First-principles data

- stishovite (SiO2) (P42/mnm), N substituting for O, 1 in 16: HSE06@PBE computed widest band gap in the vicinity of the Fermi level 4.439 eV, computed HOMO-LUMO gap 2.685 eV, total magnetic moment per cell 1 μ_B, highest spin magnetic moment among all atomic sites 0.285 μ_B; vs measured: undoped SiO2 (P42/mnm): optical gap 8.75 eV (single crystal, 290 K, optical absorption threshold)